Simulation summary

rocksalt NaBr, +2% uniaxial strain along [001]
functional: PBEsol
lowest zone-center optical phonon frequency (negative if imaginary): 115.3 cm-1

zincblende AlP [#216], +1% uniaxial strain along [111]
functional: RPBE
calculated band gap Eg: 1.73 eV
observed: unstrained AlP (F-43m): band gap = 2.45 eV (300 K, indirect absorption edge)

B2 IrAl [Pm-3m], at 8 GPa
functional: r2SCAN
λe-ph: 0.092
electronic mean free path at room temperature: 137.3 nm

Hf2ZrC2N [#107]
functional: rev-vdW-DF2
remark: doubtful: it includes the strain energy of another functional's geometry
formation energy from the elements: -1.43 eV per atom

Mg3CdTe4 [#215]
functional: r2SCAN
direction-averaged hole mass mh (harmonic mean): 0.398 m₀
mixing energy relative to CdTe and MgTe in the F-43m structure: 1.167 meV atom⁻¹

Hf2TiN3 [#139]
functional: PBEsol
formation energy from the elements: -1.96 eV per atom

MgAgAs-type ScAuSn, at 0.5 GPa
functional: PET-OMat-S (machine-learned potential)
direction-averaged lattice contribution to the thermal conductivity at room temperature: 8.242 W m-1 K-1
κl,avg (300 K, no isotope scattering): 8.302 W m-1 K-1
observed: ScAuSn (F-43m) at ambient pressure: thermal conductivity = 11 W/(m K) (polycrystal, 295 K, less the electrons' part, flash diffusivity with Dulong-Petit heat capacity)

rutile-type RhO2, at 6 GPa
functional: r2SCAN
D(E) averaged from about 0.2 eV below to about 0.2 eV above EF: 0.590 states/eV per atom
intraband plasma frequency ωp (isotropic average): 3.780 eV
in-plane Drude plasma frequency: 3.974 eV
free-carrier plasma energy in the c direction: 3.359 eV
directionally averaged resistivity–mean free path product: 10.95 10⁻¹⁶ Ω m²
bulk resistivity × MFP, basal plane: 10.43 10⁻¹⁶ Ω m²

TiNbN2 [#164]
functional: r2SCAN
formation energy from the elements: -1.58 eV per atom

fluorite-type AuIn2, +3% biaxial strain in the (111) plane, other dimensions held
functional: r2SCAN
remark: doubtful
E(ε) − E(0): 17.22 meV atom⁻¹

WV2 [Fd-3m]
functional: PBEsol
atomic volume: 13.8 Å^3/atom

α′-Ag3In [#221]
functional: vdW-DF-C09
D(E) averaged from about 0.2 eV below to about 0.2 eV above EF: 0.290 states/eV per atom
mean Fermi speed: 12.54 10⁵ m/s

KH [#225]
functional: PET-OMAD-S (machine-learned potential)
remark: without LO-TO splitting
highest optical phonon frequency at Γ: 442 cm-1

ZnTe, +1.6% biaxial strain in the (001) plane
functional: SevenNet-l3i5 (machine-learned potential)
atomic volume: 29.9 Å^3/atom
observed: unstrained ZnTe (F-43m): volume = 28.22 Å³/atom (diffraction)

rocksalt SrS [#225], at 6 GPa
functional: PBEsol
direction-averaged lattice contribution to the thermal conductivity at room temperature: 25.32 W m-1 K-1
κl,avg (300 K, no isotope scattering): 25.75 W m-1 K-1

Na [#229], at 4 GPa
functional: PBEsol
atomic volume: 27.1 Å^3/atom
observed: Na (Im-3m) at ambient pressure: volume = 39.49 Å³/atom (293 K, diffraction)